Calculated properties

PdRu (P-3m1), 4 + 4 superlattice
functional: DFT (PBEsol)
V/N: 13.9 Å³ per atom

monoclinic ordered YSn0.5Ge0.5 (C2/m, no. 12), 2/2 superlattice
functional: hybrid DFT (HSE06)
V/N: 25.0 Å³ per atom

monoclinic RbScSeS (Pm, no. 6), 1/1 superlattice
functional: DFT (PBEsol)
remark: doubtful
hole conductivity effective mass (directional harmonic mean): 0.453 m_e

monoclinic Mo2NiPt (P2/m, no. 10), 4/4 superlattice
functional: DFT (PBEsol)
V/N: 13.9 Å³ per atom

tetragonal BaPbZn2Sb2F2 (P4mm, no. 99), 1/1 superlattice
functional: DFT (r2SCAN)
remark: doubtful: the gap is so narrow that the bands may be inverted
hole conductivity effective mass (directional harmonic mean): 0.442 m_e

tetragonal Ta6AgAu (P4/mmm, no. 123), 1/1 superlattice
functional: DFT (r2SCAN)
DOS within ~0.4 eV of EF: 0.844 states/eV per atom

A15 Mo3Ga
functional: HSEsol
V/N: 14.6 Å³ per atom
experiment: volume 15.05 Å³/atom (2 K, diffraction)

GeSe2 (I-42d)
functional: MACE-MPA-0+D3(BJ) (machine-learned potential)
V/N: 26.4 Å³ per atom

rhombohedral Cd3MgSe2S2 (R3m, no. 160), 4/4 superlattice
functional: GW (G0W0@r2SCAN)
computed Eg: 1.82 eV

rhombohedral Nb2Ru3Ge2 (R3m, no. 160)
functional: PET-OMat-S (machine-learned potential)
V/N: 16.2 Å³ per atom

monoclinic Cr2Ir2CoNi (Pm, no. 6), 1/1 superlattice
functional: MACE-MPA-0 (machine-learned potential)
formation enthalpy: -0.10 eV atom⁻¹

tetragonal SrRhNiBiSb (P4/nmm, no. 129), 1/1 superlattice
functional: PBEsol+DMFT
maximum PM-phase persistent d-shell moment: 0.123 μ_B
max. d-shell μ_inst: 1.132 μ_B
quasiparticle mass enhancement: 1.174

Zn2CrWN4 (P3m1), 2 + 2 superlattice
functional: PET-OMat-S (machine-learned potential)
formation enthalpy: -0.24 eV atom⁻¹

triclinic Ag2AlFeCl6I2 (P1, no. 1), 1/1 superlattice
functional: LDA+U
largest on-site spin moment: 3.939 μ_B

BaCaAu6Ga2 (P4mm), 1 + 1 superlattice
functional: MACE-MPA-0 (machine-learned potential)
formation enthalpy: -0.53 eV atom⁻¹

hexagonal CdSe
functional: PBEsol+D3(BJ)
B0: 58 GPa
experiment: bulk modulus 53.4 GPa